- Nb5N6 in P6_3/mcm, ε_biax = -0.8% in the (10-10) plane: DFT-PBE unit cell dimension c 10.32 Å, density 7.486 g/cm3, average nearest-neighbor distance ⟨d_NN⟩ 2.143 Å, d_min(Nb–first shell) 2.130 Å, largest Nb–ligand distance in the first coordination shell 2.199 Å, strain perpendicular to the (10-10) plane 0.549 %; vs observed: unstrained Nb5N6 (P63/mcm): a = 5.193, c = 10.38 Å (diffraction)